With r2SCANh, we obtain for CoSmSrO4 (space group I4mm) (remark: 4f levels left out) a calculated E$_g$ of 2.09 eV.
With r2SCAN+rVV10, we obtain for the (101) Sr$_2$SbH surface (space group P4/mmm) a surface energy per unit area of 0.66 J/m2.
Measurements on Y2MoTe3O12 (Pnma) find a volume of 13.95 Å³/atom (298 K, diffraction). Calculations on Y$_2$MoTe$_3$O$_{12}$ (space group Pnma) with r2SCAN+rVV10 yield a cell volume per atom of 13.9 Å3/atom.
With DFT (r2SCAN), we obtain for Zr$_4$Zn$_2$O (space group C2/m) a cell volume per atom of 17.5 Å3/atom.